Computed values

Crystal & Symmetry & Theory & Mean atomic volume at T = 300 K from a machine-learned force field with lattice vibrations [Å³ per atom] & expt. \\
\hline
behierite (tantalum borate) & - & a learned potential, at 300 K with vibrations, on a structure that the potential relaxed and DFT didn't & 8.83 & volume = 8.82 Å³/atom (diffraction) \\
Sc2GeS5 & P-1 & a learned potential, at 300 K with vibrations, on a structure that the potential relaxed and DFT didn't & 21.31 & - \\
Cu2Hg & Fd-3m, no. 227 & a learned potential, at 300 K with vibrations, on a structure that the potential relaxed and DFT didn't & 14.81 & - \\
YBi3Cr4O12 & Pm & a learned potential, at 300 K with vibrations, on a structure that the potential relaxed and DFT didn't & 11.45 & - \\
Li13Cr3Mn2Si10HF10 & P4mm, no. 99 & a learned potential, at 300 K with vibrations, on a structure that the potential relaxed and DFT didn't & 10.23 & - \\
Mn3Co4As4 & P-43m, no. 215 & a learned potential, at 300 K with vibrations, on a structure that the potential relaxed and DFT didn't & 15.29 & - \\
Mg3ZrNi8Ga3Ge & Pm-3m, no. 221 & a learned potential, at 300 K with vibrations, on a structure that the potential relaxed and DFT didn't & 13.20 & - \\
Y8SiP6 & Fm-3m, no. 225 & a learned potential, at 300 K with vibrations, on a structure that the potential relaxed and DFT didn't & 24.15 & - \\
PON (phosphorus oxynitride) & I-43m, no. 217 & a learned potential, at 300 K with vibrations, on a structure that the potential relaxed and DFT didn't & 17.80 & - \\
Ti7Co6B8 & P6/m, no. 175 & a learned potential, at 300 K with vibrations, on a structure that the potential relaxed and DFT didn't & 10.07 & - \\
HfO2 (hafnium oxide) & P2_1/c, no. 14 & a learned potential, at 300 K with vibrations, on a structure that the potential relaxed and DFT didn't & 11.55 & HfO2 (Fm-3m): volume = 11.15 Å³/atom (diffraction) \\
PmPd4Ag & F-43m, no. 216 & a learned potential, at 300 K with vibrations, on a structure that the potential relaxed and DFT didn't & 17.62 & - \\